crystal; symmetry; case; method; remark; computed direct band gap [eV]; expt.
Ag5PS4Cl2; No. 38; shear strain of +2.25% between the [001] and [100] directions; PBE+D3(BJ); -; 1.640; -
ZnMgO2; No. 31; -; PBE0@PBE; -; 4.189; ZnMgO2 (alloy, P63mc): band gap = 4.5 eV (film)
h-boron nitride; -; -1.5% biaxial strain parallel to (0001); HSE06@PBE; -; 4.978; BN (hexagonal (layered), P63/mmc): smallest direct gap = 6.42 eV (film, 300 K, photocurrent excitation spectroscopy)
2H-tungsten(IV) selenide; -; -2% biaxial strain parallel to (0001); r²SCAN0; -; 3.160; unstrained WSe2 (P63/mmc): smallest direct gap = 1.62 eV (300 K, piezoreflectance)
BaCaMgTeO6; F-43m; -; DFT (PBEsol); -; 2.395; -
pyrochlore lutetium dititanate; -; -; hybrid DFT (HSE06); -; 4.145; -
CdCsF2I; No. 47; +1% biaxial strain parallel to (001); DFT (PBE); -; 2.229; -
lanthanum aluminum oxide; No. 74; shear strain of +3.38% between the [100] and [010] directions; LDA (VWN); -; 3.905; unstrained LaAlO3 (R-3c): band gap = 5.6 eV (single crystal, optical measurement)
MoWO4; No. 187; -; PBE+D3(BJ); -; 1.272; -
LiHTa2O6; R3; at 20 GPa; DFT (PBEsol); -; 3.673; -
tungsten telluride; -; atomically thin sheet, in-plane strain: +3%, biaxial; revPBE; -; 0.743; -
GeZr2O6; C2; -; HSE06@PBE; -; 6.252; -
InAgRb2Cl6 double perovskite; -; -; rSCAN; -; 1.393; -
InYBa2Se5; No. 36; +3% biaxial strain parallel to (001); PBE0@PBE; -; 2.490; unstrained InYBa2Se5 (Cmc21): band gap = 2.31 eV (powder, diffuse reflectance)
TaNb2AsO10; Pm; -; HSE06@PBE; -; 3.827; -
calcite-type GaBO3; R-3c; -; DFT (r2SCAN); -; 4.984; -
Pb2Cs2ClBr5; No. 42; -2.4% biaxial strain parallel to (010); DFT (PBEsol); -; 1.538; -
Al2YLaO6; No. 121; -; DFT (r2SCAN); -; 4.180; -
HfPtS2Se2; P3m1; -; PBE0@PBE; -; 2.578; -
WZrYbO6; No. 99; -; DFT (r2SCAN); "doubtful: the gap is so narrow that the bands may be crossed or inverted; 4f levels left out"; 0.541; -
VTaS5; No. 25; -; HSEsol; -; 1.288; -
zinc-blende ZnS; No. 216; -; DFT (PBEsol); -; 2.087; band gap = 3.66 eV (zincblende, 300 K)
Ga2Tl2Se3Te; No. 156; -; hybrid DFT (HSE06); -; 0.182; -
cubic barium titanium oxide; No. 221; pressure: 6 GPa; GW (G₀W₀@PBE); -; 3.163; BaTiO3 (Pm-3m) at ambient pressure: band gap = 3.41 eV (thermal gap from high-temperature equilibrium conductivity (above 600 C), conductivity minimum vs PO2)
LaY2AlO6; Pmn21; on the lattice of LaLu2AlO6; DFT (PBEsol); -; 3.978; -
ScSr2SbO6; No. 87; with the lattice vectors of Sr2GaSbO6; DFT (PBE); -; 3.869; -
Zn4RbAs3; No. 123; -; SCAN; -; 0.165; band gap = 0.58 eV (polycrystal, Arrhenius fit of intrinsic resistivity above 595 K)
Cd5MgS6; No. 156; -; HSE06@PBE; -; 2.316; -
AlInPAs; No. 25; -1.5% biaxial strain parallel to (001); DFT (PBEsol); -; 0.859; -
Cu2CsCl3; No. 63; -0.8% biaxial strain parallel to (001); DFT (PBEsol); -; 1.908; Cu2CsCl3 (Cmcm): optical gap = 4.33 eV (film, 90 K, optical absorption)
Cd3Cu2P10; No. 160; uniaxial strain ∥ [1-100]: +0.5%; DFT (PBEsol); -; 1.023; -
MgZn7O8; P3m1; -; HSE03; -; 2.462; -